First-principles data

| Compound | Space group | Case | Theory | Volume [Å³ per atom] | observed |
|---|---|---|---|---|---|
| ScAlO3 | Cm | -2.4% uniaxial strain along [100] | SevenNet-l3i5 (machine-learned potential) | 10.9 | unstrained ScAlO3 (Pnma): volume = 9.30 Å³/atom (diffraction) |